DFT results

Compound; Space group; System; experiment; Theory; Remark; Cell volume per atom [Å³ per atom]
F6K2LaNa; P4/mbm; -; -; r²SCAN; -; 18.0
NiRh6V5; Immm; -; -; r²SCAN; -; 13.2
Cu4SnSr; F-43m; -; -; AM05; -; 16.1
CaCr7O12; Im-3; -; -; GGA-PBEsol; -; 9.7
Mo5Nb2; I4/mmm; uniaxial strain ∥ [110]: +1.6%; -; GGA-PBEsol; -; 16.0
Ta2W3Mo2; R-3m; +2% biaxial strain in the (0001) plane; -; EAM (force field); -; 16.8
Al5IrTi4; P4/mmm; -; -; HSE; -; 15.6
Sc2PtAl4Si2; I4/mmm; -; -; GGA-PBEsol; -; 17.3
Ti4Mo3; Cm; at 10 GPa; -; HSE; -; 15.2
V2CAs2; R-3m; +0.75% biaxial strain in the (0001) plane; -; rev-vdW-DF2; -; 14.9
AgCl6FrKLa; F-43m; -; -; SCAN; -; 32.4
HfZr2S5Te; P1; P1 order with 67% unlike pairs; -; HSE06+D3; -; 24.9
PbB2ZrO6; R-3; at 4 GPa; -; r²SCAN; -; 12.0
AgMnTiS4; Imma; -1.5% biaxial strain in the (001) plane; -; MACE-MPA-0 (machine-learned potential); -; 19.6
CuGaNi2; P4/mmm; -; -; GGA-PBEsol; -; 11.3
Ge5Si8C; R3m; -; -; r²SCAN; -; 19.6
AuRhTa; I4mm; -3.6% (001) biaxial strain; -; DFT-LDA; -; 15.2
CoPtTiZn; F-43m; -; -; DFT-LDA; not the ground state; 12.9
MnPd6Zn; P4/mmm; -; -; r²SCAN; -; 14.7
AgCuPdSn; Pmmm; -; -; GGA-PBEsol; -; 15.9
K3ScH2F4; C2/m; -; -; PET-MAD-S 1.6 (machine-learned potential); -; 17.5
YbOCl (ytterbium oxychloride); R-3m; -; -; MACE-MPA-0+D3(BJ) (machine-learned potential); -; 20.8
delafossite silver aluminate; R-3m; -; AgAlO2 (P63/mmc): volume 11.09 Å³/atom (diffraction); SevenNet-l3i5 (machine-learned potential); -; 11.4
Hf2SSeTe2; Pmm2; at 1.5 GPa; -; BEEF-vdW; -; 28.3